How well do first-principles methods describe LaGa6 (P4/nbm)?

### Lattice constant a
| source | value | notes |
|---|---|---|
| PBEsol | 5.974 Å | calculated |
| r2SCAN | 6.085 Å | calculated |
| lab | 6.104 Å | X-ray diffraction |
| lab | 6.094 Å | Ga6Pu type |

### Lattice constant c
| source | value | notes |
|---|---|---|
| PBEsol | 7.676 Å | calculated |
| r2SCAN | 7.691 Å | calculated |
| lab | 7.692 Å | Ga6Pu type |
| lab | 7.705 Å | X-ray diffraction |